Calculated properties

DFT-PBEsol gives InSnBi in F$\bar{4}$3m (remark: without LO-TO splitting) an ω$_{max}$(Γ) of 101 cm^-1.
rVV10 gives GeSn2Se6 in C2/m (remark: without LO-TO splitting) an ω$_{max}$(Γ) of 228 cm^-1.
DFT (r2SCAN) gives YBiO3 in R-3 (at 2 GPa) (remark: without LO-TO splitting) an ω$_{max}$(Γ) of 573 cm^-1.
PET-OMAD-S (machine-learned potential) predicts that MgCd2S2Te in P3m1 (at 1.5 GPa) (remark: without LO-TO splitting) has an ω$_{max}$(Γ) of 307 cm^-1.
rVV10 gives VSnPtSe6 in Cm (remark: without LO-TO splitting) an ω$_{max}$(Γ) of 224 cm^-1.
GFN1-xTB (tight binding) gives Cu$_{7}$Ga in Fm$\bar{3}$m (remark: without LO-TO splitting) an ω$_{max}$(Γ) of 150 cm^-1.
PET-OMAD-S (machine-learned potential) gives Nb2V3Al in R-3m (+1.2% biaxial strain in the (11-20) plane) (remark: without LO-TO splitting) an ω$_{max}$(Γ) of 424 cm^-1.
DFT (r2SCAN) predicts that Mg2ZrS3O in Cm (remark: without LO-TO splitting) has an ω$_{max}$(Γ) of 539 cm^-1.
DFT (r2SCAN) gives In$_{2}$AlAsSb$_{2}$ in P3m1 (-1% biaxial strain in the (0001) plane) (remark: without LO-TO splitting) an ω$_{max}$(Γ) of 345 cm^-1.
r2SCAN+D3(BJ) gives 4H-SnS$_{2}$ (-1% biaxial strain in the (0001) plane) (remark: without LO-TO splitting) an ω$_{max}$(Γ) of 372 cm^-1. When unstrained SnS2 (P-3m1) is measured, the highest zone-centre phonon is 339 cm⁻¹ (single crystal, room-temperature far-infrared reflectivity).
DFT (r2SCAN) predicts that BaCdMgTe3 in Cmcm (remark: without LO-TO splitting) has an ω$_{max}$(Γ) of 276 cm^-1.
DFT-PBEsol gives MgZn$_{5}$S$_{3}$Se$_{3}$ in P3m1 (+2.4% biaxial strain in the (0001) plane, other dimensions held) (remark: without LO-TO splitting) an ω$_{max}$(Γ) of 341 cm^-1.